Computed values

MACE-MPA-0 (machine-learned potential) gives D022 NbAl3 an average volume per atom of 15.5 Å³/atom.
r2SCAN meta-GGA predicts that Ru5PdSi4 [P4/mmm] has an average volume per atom of 12.8 Å³/atom.
SevenNet-0 (machine-learned potential) gives RhIn2 [P4/mmm] an average volume per atom of 21.8 Å³/atom.
optPBE-vdW predicts that HfTi2C3 [P-3m1] (P = 10 GPa) has an average volume per atom of 12.6 Å³/atom.
r2SCAN meta-GGA predicts that La3LuO6 [P3m1] (+1.2% uniaxial strain along [0001]) has an average volume per atom of 15.6 Å³/atom.
HISS gives SiGe8C [R3m] an average volume per atom of 20.0 Å³/atom.
DFT-LDA gives PdAl2 [Fm-3m] an average volume per atom of 16.6 Å³/atom.
SevenNet-0 (machine-learned potential) gives Ru2Cu2Zn3Cd [Fmmm] ((001) biaxial strain, ε = -1%) (remark: doubtful: it relaxed to a cell whose proportions differ from the given one's by over 8%) an average volume per atom of 14.1 Å³/atom.
DFT (PBEsol) predicts that NaH [P6_3/mmc] has an average volume per atom of 13.9 Å³/atom. When NaH (Fm-3m) is measured, the volume is 14.53 Å³/atom (diffraction).
r²SCAN+D3(BJ) predicts that TiPtSSe3 [P3m1] has an average volume per atom of 21.3 Å³/atom.
DFT (PBEsol) gives CaGa2SiN4 [I-42m] an average volume per atom of 11.6 Å³/atom.
HSE06 hybrid DFT predicts that CaMg3Se4 [Cm] (P = 3 GPa) has an average volume per atom of 24.9 Å³/atom.
PET-MAD-S 1.6 (machine-learned potential) gives Li2O [P42/mnm] (+1.5% uniaxial strain along [100]) an average volume per atom of 9.4 Å³/atom. In the lab, unstrained Li2O (Fm-3m) shows a volume of 8.22 Å³/atom (diffraction).
HSE06+D3(BJ) gives TiReS2Te2 [P3m1] an average volume per atom of 20.7 Å³/atom.
PET-OMat-S (machine-learned potential) gives scheelite-type YVO4 an average volume per atom of 12.2 Å³/atom. In the lab, YVO4 (I41/amd) shows a volume of 13.28 Å³/atom (diffraction).
DFT (PBEsol) predicts that MoIr5 [Cmmm] has an average volume per atom of 14.2 Å³/atom.
MS0 predicts that W4Al3 [I4/mmm] has an average volume per atom of 15.3 Å³/atom.
PET-OMat-S (machine-learned potential) gives Zr2AuAg [Pmm2] an average volume per atom of 19.8 Å³/atom.
vdW-DF3-opt1 predicts that Si3Se4 [Pbam] (remark: doubtful: it relaxed to a cell whose proportions differ from the given one's by over 8%) has an average volume per atom of 21.0 Å³/atom.
DFT (PBEsol) predicts that MgCd2HgTe4 [P-42m] (P = 3 GPa) has an average volume per atom of 31.9 Å³/atom.
SevenNet-0 (machine-learned potential) gives NbW3 [Immm] an average volume per atom of 16.6 Å³/atom.
PET-OMat-S (machine-learned potential) predicts that Zr2Co3Al [R-3m] has an average volume per atom of 14.4 Å³/atom.
DFT (PBEsol) gives TaAu [Cmme] an average volume per atom of 17.2 Å³/atom.
HSE06 hybrid DFT predicts that In4NSb3 [R3m] has an average volume per atom of 29.9 Å³/atom.